| formula | symmetry | case | functional | remark | result | observed |
|---|---|---|---|---|---|---|
| antifluorite Li₂Te | - | at 1 GPa | PET-OMat-S (machine-learned potential) | - | volume 22.2 Å³ per atom | Li2Te (Fm-3m) at ambient pressure: volume 22.93 Å³/atom (diffraction) |
| HfTiGa₄ | Pmmm, No. 47 | - | PBE | - | density 8.141 g/cm³; mean distance to the nearest neighbour 2.649 Å; lattice constant a 2.933 Å; lattice constant b 4.084 Å; lattice constant c 8.605 Å; mean distance from the Ti site to its 14 nearest neighbours 2.958 Å | - |
| GeSiO₄ | C2, No. 5 | +0.75% biaxial strain in the (001) plane | PBE | - | lattice constant a 5.082 Å; lattice constant b 9.062 Å; lattice constant c 8.520 Å; density 2.789 g/cm³; mean distance to the nearest neighbour 1.658 Å; shortest distance from O to its first shell of neighbours 1.617 Å | - |
| Cs2CuAlBr6 | Fm-3m | - | PET-OMAD-S (machine-learned potential) | without LO-TO splitting | top optical phonon 246 cm⁻¹ | - |